DFT results

## ordered Cs0.5K0.5H [R3m, No. 160], at the lattice parameters of RbKH2
DFT (r2SCAN) results
computed band gap: 3.13 eV

## FeSi-type RuGe, under uniaxial strain of +1% in the [111] direction
hybrid DFT (HSE06) results
remark: doubtful
computed band gap: 0.56 eV
measured: unstrained RuGe (B20 cubic, P213): band gap = 0.15 eV (ceramic, electrical resistivity)

## PbVO2H [P4/mmm]
hybrid DFT (HSE06) results
remark: not the ground state; doubtful
computed band gap: 1.18 eV

## Ba2AuSb [Fm-3m], +4.5% biaxial strain in the (001) plane
rSCAN results
computed band gap: 0.67 eV